DFT results

PBEsol gives As₅Ga₆Sb (R3) a lattice constant a of 7.001 Å and a lattice constant c of 19.99 Å.

r2SCAN predicts that a (010) slab of NiPtSi₂ (Pmc2₁) (film thickness 17.2 Å) has a surface energy of 2.19 J/m².

PBEsol gives corundum-type titanium(III) oxide (R-3c) (remark: doubtful) a density of states within about 0.2 eV of the Fermi level of 0.404 states/eV per atom.

r2SCAN predicts that O incorporated on the N sublattice (O_N) in CNNbTa (Pmm2) (dopant: O, 25%) has a lattice constant a of 2.879 Å, a lattice constant b of 3.006 Å, a lattice constant c of 5.165 Å, a mean distance from the doped site to its 6 nearest neighbours of 2.283 Å and a change in volume per atom of 0.119 %.

rev-vdW-DF2 gives LaPd2Ge2 (I4/mmm) a density of states within about 0.4 eV of the Fermi level of 0.562 states/eV per atom.

r2SCAN gives N substituting for O (next to 2 Ca and 2 Zn) in CaZn3O4 (Amm2) (12.5% N) (remark: doubtful) a largest spin moment on one atom of 0.586 μB.

PBE0 gives Hf incorporated on the Nb sublattice (Hf_Nb) in potassium hexachloroniobate(V) (KNbCl₆) (P2₁) (sublattice concentration 1/4) a calculated widest gap near the Fermi level of 2.534 eV, a calculated gap between filled and empty levels of 0.944 eV, a net spin moment of the cell of 1 μB and a largest spin moment on one atom of 0.152 μB.

HSE06 gives the (001) surface of LiScO2 (P41212) (4.9 Å film) a calculated smallest direct gap of 4.297 eV.

PBE predicts that the (101) surface of RuNiSi4 (P4/mmm) (6.4 Å film) has a mean distance to the nearest neighbour of 2.330 Å, a distance between the film's outermost nuclei of 4.521 Å and a shortest distance between two atoms of 2.271 Å.

PBE+D3(BJ) predicts that an ultrathin sheet of tungsten ditelluride (WTe₂) (Pmn2₁) (3-layer stack) has a cleavage energy of 0.60 J/m².

PBEsol predicts that bcc potassium has a Poisson's ratio (Hill average) of 0.343. As measured, it has a Poisson's ratio of 0.35 (bcc).

PBE0 predicts that sodium niobate (NaNbO₃) (R3c) has a calculated widest gap near the Fermi level of 5.091 eV and a calculated gap between filled and empty levels of 5.091 eV. When NaNbO3 (Pbcm) is measured, the band gap is 3.78 eV (295 K, spectroscopic ellipsometry).

PBE gives WC-type molybdenum phosphide a density of states within about 0.2 eV of the Fermi level of 0.411 states/eV per atom and a mean Fermi velocity of 5.942 10⁵ m/s.

PET-OMat-S+D3(BJ) (machine-learned potential) predicts that a (010) slab of orthorhombic zinc monoantimonide (film thickness 11.5 Å) has a surface energy of 0.60 J/m².

PBEsol0 gives Br₂Cs₃I₂Rb (R-3m) a calculated smallest direct gap of 5.516 eV.

PBEsol+D3(BJ) predicts that AlGa₂In₂P₅ (Cm) (remark: doubtful) has an electron effective mass of 0.11 electron masses.

PBEsol gives a (010) slab of CCr₂NNb₂ (P2₁/m) (film thickness 7.6 Å) (remark: doubtful) a density of states within about 0.2 eV of the Fermi level of 0.684 states/eV per atom, a spin polarisation near the Fermi level of 8.34 % and a largest spin moment on one atom of 1.323 μB.

r2SCAN gives BrClN₂Th₂ (P2₁/m) a lattice constant a of 7.364 Å, a lattice constant b of 4.092 Å and a lattice constant c of 8.193 Å.

HSE06@PBE predicts that the (010) surface of InGaAlP3 (Cm) (5.9 Å film) has a calculated band gap of 1.31 eV.

r²SCAN+D4 predicts that S₃Se (Im-3m) has a bulk modulus of 90 GPa.

LDA predicts that a sheet of skippenite (Bi2Se2Te) (R-3m) (3 layers) has a calculated band gap of 0.52 eV. Experiment gives bulk Bi2Se2Te (alloy, R-3m) a band gap of 0.25 eV (ARPES at 10-80 K).

LDA predicts that Pb incorporated on the Bi sublattice (Pb_Bi) (next to 1 Se and 5 Te) in Bi₃SbSeTe₅ (P1) (sublattice concentration 1/9) has a calculated gap between filled and empty levels of 0.000 eV.

PBE+D3(BJ) gives an ultrathin sheet of chloromagnesite (magnesium chloride) (number of layers: 1) a cleavage energy of 0.19 J/m².

PBE gives the neutral Al self-interstitial (Alᵢ) in AlGaO₃ (R-3) (40-atom supercell) a net spin moment of the cell of 1 μB and a largest spin moment on one atom of 0.185 μB.